DFT results

Compound  Space group  System  Theory  Remark  Result  experimental value
SrCa3O4  R-3m, #166  -  rigid-ion Morse (force field)  -  elastic constant C44 79.56 GPa  -
Li2PtF6  P42/mnm  (001) surface, 18.3 Å film  DFT (LDA)  -  ionization energy 6.88 eV  -
Mo2Pt4NiSi5  Pm, #6  -  DFT (PBEsol)  -  density of states within about 0.4 eV of the Fermi level 0.463 states/eV per atom  -
PdPb2  I4/mcm, #140  -  PET-OMAD-S (machine-learned potential)  -  volume 23.0 Å³/atom  volume 22.95 Å³/atom (diffraction)
Mg2Cu3Si  P63/mmc  (10-10) surface, 8.6 Å film  AM05  -  density of states within about 0.2 eV of the Fermi level 0.311 states/eV per atom  -
PtCu2Al2  C2/m  (001) surface, 8.9 Å film  DFT (PBEsol)  -  work function 3.87 eV  -
(010)-oriented TaNbSb2 surface  Imm2, #44  d_slab = 7.4 Å  DFT (PBE)  doubtful: it includes the strain energy of another functional's geometry  surface energy 1.58 J/m2  -
CuSnO2  P4mm, #99  atomically thin sheet, 2-layer-thick film  DFT (PBEsol)  doubtful  work function 5.30 eV  -
CdZnSiO4  I2_12_12_1, #24  F on the O site (F_O) (site 2 of 2), 1 of 16 replaced  SevenNet-0+D3(BJ) (machine-learned potential)  -  substitution energy 0.13 eV  -
SnSiO4  Pmn2_1, #31  -  PBE0@PBE  -  computed smallest direct gap 4.612 eV  -
(001)-oriented C49 titanium disilicide surface  Cmcm, #63  d_slab = 7.2 Å  DFT (LDA)  -  computed band gap 0.00 eV  bulk TiSi2 (C49, Cmcm): band gap 0 eV (metallic, no gap)
Ga8PAs7  Cm, #8  -  revPBE  -  computed band gap 0.21 eV  -
P-gold monobromide  -  Cd on the Au site (Cd_Au), +1.2% equibiaxial strain parallel to (001), Cd doping level 25%  PBEsol+D3(BJ)  -  computed gap between filled and empty levels 0.000 eV  -
Zr4Al2CN  P-3m1, #164  neutral Zr on the Al site (Zr_Al), 32-atom supercell, referenced to the pure elements  DFT (PBEsol)  -  formation energy 1.17 eV  -
TaWN2  P3m1  neutral N vacancy (next to 3 Ta and 1 W), under +0.8% of biaxial strain in the (0001) plane, 32-atom cell, from the pure elements  PET-MAD-S 1.6 (machine-learned potential)  -  formation energy 2.18 eV  -
TiVO4  Cmmm  (010) surface, 13.0 Å film  SevenNet-0 (machine-learned potential)  -  surface energy 0.36 J/m2  -
(100)-oriented VNbO4 surface  P-42_1m, #113  d_slab = 9.4 Å  RPBE  -  density of states within about 0.2 eV of the Fermi level 0.399 states/eV per atom; spin polarisation near the Fermi level 99.99 %; largest spin moment on one atom 1.887 μB  -
barium calcium tungstate  I4/m, #87  neutral F in an interstitial position (F_i), 30-atom supercell, referenced to the pure elements  DFT (PBEsol)  -  formation energy -0.60 eV  -
yttrium orthoaluminate  R-3c, #167  -  DFT (PBEsol)  -  computed smallest direct gap 5.096 eV  -
(110)-oriented rocksalt lead sulphide surface  -  d_slab = 6.4 Å  hybrid DFT (HSE06)  -  work function 4.45 eV  PbS (Fm-3m): work function 4.8 eV
HfSSe  P2/m, #10  atomically thin sheet, 1 ML  MS2  -  electron affinity 5.22 eV  -
antimony(III) selenide  -  Ge on the Sb site (Ge_Sb) (6-fold site) in a sheet, 4.17% Ge substitution  DFT (PBE)  -  height between the outermost atoms 6.304 Å; mean distance from the doped site to its 6 nearest neighbours 2.749 Å; change in area per atom -6.167 %  -
CoNiSi2  Pmc2_1, #26  -  DFT (PBEsol)  -  formation energy -0.63 eV/atom  -
YIn3N4  Cmmm, #65  -  revTPSS  -  volume 13.2 Å³/atom  -